Volume: theory against experiment

### EuS (Fm-3m)
| source | value | notes |
|---|---|---|
| PBEsol | 23.31 Å³/atom | calculated |
| SevenNet-0 (machine-learned potential) | 25.36 Å³/atom | calculated |
| MACE-MPA-0 (machine-learned potential) | 25.12 Å³/atom | calculated |
| expt. | 26.58 Å³/atom | diffraction |

### C14H14N2O4 (P-1)
| source | value | notes |
|---|---|---|
| r2SCAN+rVV10 | 8.64 Å³/atom | calculated |
| expt. | 9.09 Å³/atom | 120 K, diffraction |

### CsCr5S8 (C2/m)
| source | value | notes |
|---|---|---|
| PBE | 19.23 Å³/atom | calculated |
| r2SCAN | 19.31 Å³/atom | calculated |
| expt. | 18.73 Å³/atom | diffraction |

### K2Si2O5 (Cc)
| source | value | notes |
|---|---|---|
| HSE06 | 15.63 Å³/atom | calculated |
| PBE0 | 15.66 Å³/atom | calculated |
| LDA | 14.59 Å³/atom | calculated |
| r2SCAN | 15.32 Å³/atom | calculated |
| PBEsol | 15.4 Å³/atom | calculated |
| expt. | 15.15 Å³/atom | 150 K, diffraction |

### Cs3VO(CO3)(O2)2 (Cm)
| source | value | notes |
|---|---|---|
| r2SCAN | 18.98 Å³/atom | calculated |
| PBE | 20.08 Å³/atom | calculated |
| r2SCAN+rVV10 | 18.32 Å³/atom | calculated |
| expt. | 18.91 Å³/atom | 296 K, diffraction |

### Cs2S2 (Immm)
| source | value | notes |
|---|---|---|
| HSE06 | 43.38 Å³/atom | calculated |
| PBE | 44.07 Å³/atom | calculated |
| the RPA on the volume (on PBEsol's orbitals) | 41.91 Å³/atom | calculated |
| r2SCAN | 43.06 Å³/atom | calculated |
| PBEsol | 40.78 Å³/atom | calculated |
| expt. | 43.97 Å³/atom | diffraction |

### C4H3N5O3 (P21/c)
| source | value | notes |
|---|---|---|
| r2SCAN+rVV10 | 10.25 Å³/atom | calculated |
| expt. | 11.13 Å³/atom | 293 K, diffraction |

### Heusler Co2ZrSn (Fm-3m)
| source | value | notes |
|---|---|---|
| MACE-MPA-0 (machine-learned potential) | 15.36 Å³/atom | calculated |
| WC | 14.97 Å³/atom | calculated |
| r2SCAN | 15.34 Å³/atom | calculated |
| PBEsol | 14.91 Å³/atom | calculated |
| PBE | 15.55 Å³/atom | calculated |
| expt. | 15.13 Å³/atom | diffraction |